Task: estimate the DFT-PBEsol result for Y3AlN (Cmcm).
Answer: Debye temperature (elastic) 386.5 K

Task: estimate the DFT-HSE06 result for BaNb2O6(100) surface (No. 55) (film 6.1 angstroms in thickness).
Answer: calculated VBM–CBM gap 3.85 eV
As measured, bulk BaNb2O6 (C2221) has a band gap of 3.77 eV (powder, diffuse reflectance).

Task: estimate the DFT-HSE06 result for AsBa2GeN(010) surface (No. 11) (film 4.2 angstroms in thickness).
Answer: calculated lowest direct bandgap 1.231 eV

Q: What does DFT-r2SCAN give for Co6MnMo (No. 38) (remark: doubtful: the cells may be in different spin or electronic states, so their differences needn't come from the stated change)?
A: The V/N is 11.4 Å³/atom.

Q: What does r2SCAN+rVV10 give for the (001) surface of V2WSi6 (C222) (6.4 Å film)?
A: The calculated VBM–CBM gap is 0.00 eV.

Q: What does r2SCAN+SOC give for Al7Rh2Ru5 (No. 10)?
A: The density of states N(E) averaged over approximately EF ± 0.4 eV is 0.566 states/eV per atom.

Q: What does vdW-DF3-opt1 give for TiZn3Zr2(101) surface (No. 123) (film 6.1 angstroms in thickness)?
A: The density of states N(E) averaged over approximately EF ± 0.2 eV is 1.368 states/eV per atom.

Q: What does DFT-r2SCAN give for a Se-on-As substitution (site 2 of 4) in Al4As7Ga3 (No. 44) (site fraction 1/14)?
A: The calculated largest energy gap near the Fermi level is 1.508 eV and the calculated HOMO-LUMO energy gap ΔEHL is 0.000 eV.

Task: estimate the N12 result for Ti3NbAl2N2 (P3m1).
Answer: density of states N(E) averaged over approximately EF ± 0.4 eV 0.459 states/eV per atom

Task: estimate the DFT-HSE06 result for a S-on-C substitution (site 3 of 3) in Al2C3TaTi4 (No. 160) (site fraction 1/12).
Answer: density of states N(E) averaged over approximately EF ± 0.4 eV 0.275 states/eV per atom

Q: What does LAK give for a Ga-on-Au substitution in AuInRh2 (No. 123) (25% Ga doping)?
A: The density of states N(E) averaged over approximately EF ± 0.4 eV is 0.700 states/eV per atom.

Q: What does DFT-r2SCAN give for PdRh5(110) surface (No. 123) (film 5.7 angstroms in thickness) (remark: doubtful)?
A: The density of states N(E) averaged over approximately EF ± 0.2 eV is 1.592 states/eV per atom.

Q: What does PET-OMat-S (machine-learned potential) give for a Si-on-B substitution in As4BGa3 (No. 1) (site fraction 1/4)?
A: The substitutional energy is -0.56 eV.

Q: What does SevenNet-0 (machine-learned potential) give for Al3La3RhSn2 (No. 189)?
A: The V/N is 24.7 Å³/atom.

Q: What does DFT-PBEsol give for the (100) surface of W2Al5 (P4/mbm) (13.7 Å film)?
A: The E_vac − EF is 4.57 eV.

Task: estimate the DFT-HSE06 result for the (100) surface of Ir8Pt (I4/mmm) (4.1 Å film).
Answer: calculated VBM–CBM gap 0.00 eV